Calculated properties

At the r2SCAN level, the (101) surface of Cs2VCl4Br2 in I4/mmm (11.9 Å film) shows a max. atomic spin moment m_s of 1.007 μB.
At the HSE06 level, the (100) surface of BaLaNiRuO6 in I-4 (11.1 Å film) shows a max. atomic spin moment m_s of 1.833 μB.
At the LDA level, an atomically thin sheet of MgMoF6 in C2/m, monoclinic (N = 2 layers) shows a max. atomic spin moment m_s of 1.028 μB.
According to BEEF-vdW, Ba2NiTe4O10Cl2 in P-1 has a max. atomic spin moment m_s of 1.525 μB.
At the BLYP level, the (11-20) surface of BaIrSbO6 in P312 (8.0 Å film) shows a max. atomic spin moment m_s of 0.500 μB.
At the PBEsol level, Cs3CuF6 in P-1, triclinic shows a max. atomic spin moment m_s of 1.113 μB.
According to HSEsol, the (110) TiVO4 surface in C2221, orthorhombic (film 13.8 angstroms in thickness) has a max. atomic spin moment m_s of 1.433 μB.
According to PBEsol, the (100) surface of MnAu2Ag in I-4m2 (8.0 Å film) has a max. atomic spin moment m_s of 4.238 μB.
At the r2SCAN+rVV10 level, CoTcCl6 in P-31m, trigonal shows a max. atomic spin moment m_s of 2.539 μB.
According to r2SCAN, MoGeO4 in I41md, tetragonal (remark: doubtful: differences from other cells or methods may come from unequal k-meshes, smearings or other settings) has a max. atomic spin moment m_s of 1.274 μB.
According to SCAN+rVV10, monoclinic NiWO4 (remark: not the ground state) has a max. atomic spin moment m_s of 1.658 μB. When it is measured, the ordered moment is 2.25 μB (for Ni, by neutron diffraction, on a single crystal).
According to HSE03, orthorhombic La2CoO4 has a max. atomic spin moment m_s of 2.617 μB. Experiment gives it an ordered moment of 2.9 μB (for Co).
According to r2SCAN+rVV10, SrMnF5 in C2/c (remark: not the ground state) has a max. atomic spin moment m_s of 3.405 μB.
According to r2SCAN+D3(BJ)-ATM, glaserite-type Rb3NaRu2O8 has a max. atomic spin moment m_s of 0.903 μB.
According to r2SCAN+rVV10, the (101) Cu2CoBr4 surface in I-42m, tetragonal (film 9.9 angstroms in thickness) has a max. atomic spin moment m_s of 2.466 μB.
At the PBEsol level, tungsten on the nickel site in Ba3NiO4 in R-3c, rhombohedral (site fraction 1/4) shows a max. atomic spin moment m_s of 1.093 μB.
At the HSE06 level, a neutral native tellurium interstitial in Ag2Te3Mo3O16 in C2, monoclinic (24-atom host supercell) (remark: doubtful: differences from other cells or methods may come from unequal k-meshes, smearings or other settings) shows a max. atomic spin moment m_s of 1.069 μB.
At the r2SCAN level, the (100) UOSe surface in P4/nmm, tetragonal (film 5.7 angstroms in thickness) shows a max. atomic spin moment m_s of 2.164 μB.
According to LDA, Zn3Ru2OsF18 in P3, trigonal has a max. atomic spin moment m_s of 1.633 μB.
At the PBEsol+U level, MnIn2HfO6 in R3, rhombohedral shows a max. atomic spin moment m_s of 4.671 μB.
At the PBEsol level, the (110) MnFeGa surface in I4mm, tetragonal (film 5.5 angstroms in thickness) (remark: doubtful: the cells may be in different spin or electronic states, so their differences needn't come from the stated change) shows a max. atomic spin moment m_s of 2.364 μB.
According to HSE06, the (100) FeCoPd2 surface in I4/mmm, tetragonal (film 3.7 angstroms in thickness) (remark: doubtful: the result may have an error that comes from the set-up or the analysis) has a max. atomic spin moment m_s of 3.501 μB.
According to MS1, the (001) ZnVO3 surface in P-1, triclinic (film 5.0 angstroms in thickness) has a max. atomic spin moment m_s of 1.000 μB.
At the HSE06 level, the (11-20) NiF3 surface in R-3, rhombohedral (film 7.2 angstroms in thickness) shows a max. atomic spin moment m_s of 0.952 μB.
At the r2SCAN+D3(BJ) level, Rb2OsF2Cl4 in C2/m, monoclinic shows a max. atomic spin moment m_s of 1.130 μB.
According to HSE06, Cr2InCl6 in P-31m, trigonal has a max. atomic spin moment m_s of 3.399 μB.
According to HSE06, the (100) Sr2MnO3Cl surface in P4/nmm, tetragonal (film 5.8 angstroms in thickness) has a max. atomic spin moment m_s of 3.463 μB.
At the r2SCAN+rVV10 level, Mn2CoS3O3 in Cm shows a max. atomic spin moment m_s of 2.748 μB and a formation energy referenced to the C2/m phases of Mn2CoO6 and Mn2CoS6 of 126.0 meV per atom.
At the r2SCAN+rVV10 level, Mg2CrCo3S8 in R-3m, rhombohedral (remark: not the ground state) shows a max. atomic spin moment m_s of 2.802 μB.
According to HSE06, the (100) TiNbO4 surface in Pmma, orthorhombic (film 7.8 angstroms in thickness) has a max. atomic spin moment m_s of 0.599 μB.
According to r2SCAN, Re substituting for Nb in Sr2AlNbO6 in Fm-3m (1 in 4) (remark: doubtful: two programs disagree under PBEsol) has a max. atomic spin moment m_s of 1.558 μB.
According to EV93, CaCrF6 in R-3, rhombohedral has a max. atomic spin moment m_s of 1.897 μB.